Compound & Symmetry & System & Functional & Remark & Result & measured \\
\hline
Al$_3$Ir & #194 & (0001) slab, d$_{slab}$ = 15.5 Å & GGA-PBEsol & - & N(E) within ~0.2 eV of E$_F$ 0.495 states/eV per atom & - \\
ZnCdSSe & #6 & (010) slab, d$_{slab}$ = 10.1 Å & vdW-DF-cx & - & E$_{vac}$ − E$_{VBM}$ 5.80 eV & - \\
double perovskite ScSr$_2$SbO$_6$ & #14 & (010) slab, d$_{slab}$ = 5.7 Å & PET-OMAD-S (machine-learned potential) & - & surface formation energy 1.21 J/m2 & - \\
PtSiS & - & slab cut parallel to the (100) plane, ~9 Å thick, outermost S replaced by Se & N12-SX & - & computed band-gap energy 0.66 eV & - \\
BiIn$_2$Te & #63 & (001) slab, d$_{slab}$ = 15.3 Å & r²SCAN & - & work function φ 4.38 eV & - \\
ZrTeS$_4$ & #10 & atomically thin sheet, 1L & LDA & - & conduction band minimum below the vacuum level 5.01 eV & - \\
TlNi$_2$Se$_2$ & #139 & (101) slab, d$_{slab}$ = 11.0 Å & GGA-PBEsol & - & computed band-gap energy 0.00 eV & bulk TlNi2Se2 (I4/mmm): band gap = 0 eV (a metal, no gap) \\
AlPd$_3$Sc$_2$ & #164 & (10-10) slab, d$_{slab}$ = 7.8 Å & r2SCAN+D3(BJ) & - & N(E) within ~0.2 eV of E$_F$ 0.624 states/eV per atom & - \\
AlAg$_{12}$Mg$_3$ & #123 & - & r2SCAN+SOC & - & N(E) within ~0.4 eV of E$_F$ 0.290 states/eV per atom & - \\
Zn$_2$AgY$_3$ & #123 & (101) slab, d$_{slab}$ = 6.7 Å & r²SCAN & - & mean nearest-neighbour distance 2.949 Å; vertical distance between the film's topmost and bottommost nuclei 5.495 Å; minimum nearest-neighbour distance 2.887 Å & - \\
AuLaS$_2$ & #12 & (010) slab, d$_{slab}$ = 11.5 Å & HSE & - & computed E$_g$^dir 2.583 eV & - \\
V2FePt3 & - & (010) film, about 11 Å thick ({110} on the underlying tetragonal axes), with Ni for the outermost Pt & GGA-PBEsol & doubtful & net magnetization 0.04 μ_B/atom & - \\
CoNi2CuPt & C2 & - & r²SCAN & - & average distance from Cu to its 12 nearest neighbors 2.564 Å; average distance from Pt to its 12 nearest neighbors 2.567 Å & - \\
Pt$_2$YBa & #123 & (110) slab, d$_{slab}$ = 5.0 Å & HSE & - & computed band-gap energy 0.00 eV & - \\
ZnRhSr & - & slab cut parallel to the (100) plane, thickness: approx. 9 Å, indexing: ordered cell, substitution: Ru for outermost Rh & PBEsol+DMFT & - & highest long-lived on-site d-electron moment in the paramagnetic (PM) phase 0.391 μ_B; largest instantaneous d-shell magnetic moment 1.450 μ_B; quasi-particle mass in units of the bare band mass 1.349 & - \\
Ag3AuSe2 & R32 & - & LDA & - & N(E) within ~0.2 eV of E$_F$ 0.067 states/eV per atom & - \\